1. BN (F-43m, cubic), (1 1 0) slab, 3.8 Å slab: DFT (PBE) computed E<sub>g</sub>^dir 0.681 eV [measured: BN (hexagonal (layered), P63/mmc): smallest direct gap = 6.42 eV (film, 300 K, photocurrent excitation spectroscopy)]
2. SnSSe (P3m1), sheet, 2 layers: PET-OMat-S+D3(BJ) (machine-learned potential) cleavage energy 0.36 J m-2